Calculated properties

r2SCANh predicts that Ag2InGaTe4 (I-4) has a mean atomic volume of 32 Å³/atom.

DFT (r2SCAN) gives Ag₂ZnPbS₄ (I4̄) a mean atomic volume of 24 Å³/atom.

PBEsol+D3(BJ) predicts that CsSbS₂ (R3m) has a mean atomic volume of 27 Å³/atom. Measurements on CsSbS2 (P21/c) find a volume of 32.64 Å³/atom (diffraction).

DFT (PBEsol) predicts that Y6Pd2LiHg3 (I4mm) has a mean atomic volume of 23 Å³/atom.

r2SCAN+D3(BJ) predicts that chalcopyrite CuAlS₂ (ε_[001] = +3%, uniaxial) has a mean atomic volume of 18 Å³/atom. In experiments on unstrained CuAlS2 (I-42d), the volume is 18.57 Å³/atom (diffraction).

DFT (LDA) gives NiAuPb₂ (P3̄m1) (biaxial ε_∥ = -1.2%, (101̄0) plane) a mean atomic volume of 21 Å³/atom.

hybrid DFT (HSE06) gives Cd2Hg2ZnS5 (Cm) a mean atomic volume of 24 Å³/atom.

DFT (r2SCAN) gives Ta₂WNi (P4/mmm) a mean atomic volume of 16 Å³/atom.